DFT results

HSE06+D3 run on CuC4NH3I (P-1), sheet, 2 layers finished: theoretical direct gap Eg,dir = 1.895 eV [measured: bulk CuC4NH3I (P-1): optical gap = 2.28 eV (powder, diffuse reflectance)]